Simulation summary

compound, space group, system, lab value, method, remark, result
TiSnPt2Se8, -, "Al-on-Pt substitution (site 1 of 2) in a sheet, 1 in 6", -, DFT (PBEsol), -, calculated widest gap near the Fermi level 0.404 eV; calculated gap between filled and empty levels 0.000 eV
NbS2Br2, -, 2D sheet, -, MS0, -, calculated widest gap near the Fermi level 2.045 eV; calculated gap between filled and empty levels 2.045 eV
BeZnTe2, "P3m1, #156", "neutral Te-on-Zn antisite defect, 36-atom cell", -, DSH, -, calculated widest gap near the Fermi level 1.543 eV; calculated gap between filled and empty levels 1.543 eV
CdZn6O7, "Imm2, #44", "Cu-on-Zn substitution (site 3 of 3), 1 in 12", -, DD-PBE0, -, calculated widest gap near the Fermi level 2.089 eV; calculated gap between filled and empty levels 2.089 eV; net spin moment of the cell 1 μB; largest spin moment on one atom 0.736 μB
cubic perovskite strontium metasilicate, -, "Ta-on-Sr substitution, 1 in 7", -, DD-r2SCANH, "doubtful: the moment doesn't fit the electron count, so bands are partly filled on this k-mesh", calculated widest gap near the Fermi level 3.081 eV; calculated gap between filled and empty levels 0.000 eV; net spin moment of the cell 1.5 μB; largest spin moment on one atom 1.262 μB
GeBi4Se7, "P-3m1, #164", -, -, hybrid DFT (HSE06), -, calculated widest gap near the Fermi level 0.885 eV; calculated gap between filled and empty levels 0.885 eV
Cs2TlCl5, I4mm, -, -, hybrid DFT (HSE06), -, calculated widest gap near the Fermi level 3.370 eV; calculated gap between filled and empty levels 3.370 eV
Na2CdBr4, "Cmmm, #65", "Rb-on-Na substitution, 1 in 8", -, hybrid DFT (HSE06), -, calculated widest gap near the Fermi level 4.343 eV; calculated gap between filled and empty levels 4.343 eV
WZ indium monoarsenide, -, "Hg-on-In substitution, 1 in 18", "InAs (wurtzite, P63mc): band gap 0.48 eV (nanostructure, 10 K, polarized photocurrent spectroscopy)", hybrid DFT (HSE06), -, calculated widest gap near the Fermi level 0.280 eV; calculated gap between filled and empty levels 0.000 eV
Na2YAgI6, R3, "neutral O interstitial, 30-atom cell", -, RS-DDH, -, calculated widest gap near the Fermi level 4.247 eV; calculated gap between filled and empty levels 4.247 eV
GeCu2O4, "Fddd, #70", "W-on-Ge substitution, 1 in 4", -, DFT (r2SCAN), -, calculated widest gap near the Fermi level 0.776 eV; calculated gap between filled and empty levels 0.000 eV
NaGeP, "P3m1, #156", -, -, HSEsol, -, calculated widest gap near the Fermi level 1.163 eV; calculated gap between filled and empty levels 1.163 eV